NaAgYInI<sub>6</sub> in R3, -1% biaxial strain in the (0001) plane / DFT (r2SCAN) / calculated minimum direct band gap 2.728 eV
bismuth phosphate (BiPO<sub>4</sub>) in I4<sub>1</sub>/a / DFT-PBEsol / G<sub>H</sub> 33.26 GPa / Hill-averaged Young's modulus 92.91 GPa / c<sub>11</sub> 221.6 GPa / c<sub>12</sub> 149.3 GPa / c<sub>13</sub> 106.1 GPa
lithium stannate (Li<sub>2</sub>SnO<sub>3</sub>) in Cmmm, +2.4% uniaxial strain along [100], other dimensions held / PET-OMat-S (machine-learned potential) / lowest optical phonon frequency at Γ (imaginary shown as negative) 206.9 1/cm
CrMo<sub>3</sub>Ru<sub>2</sub> in R-3m, -1.2% biaxial strain in the (11-20) plane / DFT-PBEsol / N(E) within ~0.2 eV of E<sub>F</sub> 0.699 states/eV per atom / energy difference ΔE with respect to the unstrained lattice 6.305 meV per atom / average in-plane stress (tensile positive) -5.808 GPa
Ta<sub>2</sub>ZrMoP<sub>4</sub> in Pmm2, on the lattice of Ta2NbMoP4 / WC / calculated energy gap 0.0 eV
LiFeF<sub>6</sub> in R-3, +3.6% shear strain between [0001] and [11-20] / DFT-PBEsol / maximum local spin moment 2.217 μB / energy difference ΔE with respect to the unstrained lattice 0.832 meV per atom / shear stress σ<sub>s</sub> 0.623 GPa
Cu4Zn2Si2Se5S3 in P1, +4.5% shear strain between [001] and [100] / GW (G0W0 from HSE06) / calculated minimum direct band gap 2.164 eV
Pd4SnBi in F-43m / DFT-PBEsol / average volume per atom 18 Å³/atom
Pd<sub>2</sub>In<sub>3</sub> in P-3m1 / DFT (r2SCAN) / lowest optical phonon frequency at Γ (imaginary shown as negative) 90.37 1/cm
HfRhAu2 in P4/mmm / DFT-PBEsol (remark: without LO-TO splitting) / highest Γ-point phonon frequency 180 1/cm
KC<sub>2</sub>N<sub>2</sub>Br in C2/m / DFT (r2SCAN) (remark: doubtful) / electron effective mass 1.30 m_0
In<sub>3</sub>Ga<sub>2</sub>Bi<sub>2</sub> in C2/m / DFT (LDA) / average volume per atom 26 Å³/atom
defect chalcopyrite zinc indium telluride / DFT-PBEsol / lowest optical phonon frequency at Γ (imaginary shown as negative) 49.34 1/cm / isotropic average of the lattice thermal conductivity tensor at 300 K 2.530 W m-1 K-1 / κ<sub>L</sub> perpendicular to c at 300 K 2.487 W m-1 K-1 / c-axis κ<sub>lat</sub> at 300 K 2.617 W m-1 K-1 / isotropic average of the lattice thermal conductivity tensor at 300 K in the absence of isotopic disorder 2.560 W m-1 K-1; vs experimental value: thermal conductivity 2.1 W/(m K) (300 K)
CsK<sub>2</sub>AsO<sub>4</sub> in I-42m / DFT (LDA) / electron effective mass 0.43 m_0
Sc<sub>2</sub>MoZn in P4/mmm / DFT-PBEsol / lowest optical phonon frequency at Γ (imaginary shown as negative) 112.0 1/cm
calcium hydride (CaH<sub>2</sub>) in Fm-3m / DFT (r2SCAN) / Poisson's ratio from the Hill-averaged bulk and shear moduli 0.201 / polycrystalline longitudinal sound velocity 7.217 km s⁻¹ / v<sub>t</sub> (polycrystal) 4.415 km s⁻¹ / Debye temperature from elastic constants 612.9 K
indium monosulfide (InS) in Pnnm, -2.4% biaxial strain in the (100) plane / DFT-PBEsol / calculated minimum direct band gap 1.668 eV; vs experimental value: unstrained InS (orthorhombic, Pnnm): smallest direct gap 2.58 eV (single crystal, 10 K, optical absorption)
Cs3ZnF6 in P-1 / vdW-DF-C09 / N(E) within ~0.2 eV of E<sub>F</sub> 0.662 states/eV per atom
Mo2GaC MAX phase in P63/mmc, +2% uniaxial strain along [1-100] / AM05 / N(E) within ~0.2 eV of E<sub>F</sub> 0.565 states/eV per atom / energy difference ΔE with respect to the unstrained lattice 3.444 meV per atom / uniaxial normal stress (compression negative) 4.399 GPa
BaCdIn<sub>3</sub> in I-4m2, +2% uniaxial strain along [100] / DFT (r2SCAN) / N(E) within ~0.2 eV of E<sub>F</sub> 0.346 states/eV per atom / energy difference ΔE with respect to the unstrained lattice 1.898 meV per atom / uniaxial normal stress (compression negative) 0.832 GPa
MgCd<sub>2</sub>O<sub>3</sub> in P-3m1, -1.5% biaxial strain in the (0001) plane / DFT (r2SCAN) / lattice strain perpendicular to the (0001) planes 1.179 %
PdZnF<sub>6</sub> in R-3 / PET-OMAD-S (machine-learned potential) / lowest optical phonon frequency at Γ (imaginary shown as negative) 131.5 1/cm / isotropic average of the lattice thermal conductivity tensor at 300 K 5.919 W m-1 K-1 / κ<sub>L</sub> perpendicular to c at 300 K 5.113 W m-1 K-1 / c-axis κ<sub>lat</sub> at 300 K 7.532 W m-1 K-1 / isotropic average of the lattice thermal conductivity tensor at 300 K in the absence of isotopic disorder 5.949 W m-1 K-1
ZrCr<sub>2</sub>Mn in F-43m, on the lattice of TiCr2Mn / DFT-PBEsol / calculated energy gap 0.0 eV
zinc sulfide (ZnS) in Pmmn / DFT (LDA) / average volume per atom 20 Å³/atom; vs experimental value: ZnS (10-layer polytype, P63mc): volume 19.76 Å³/atom (diffraction)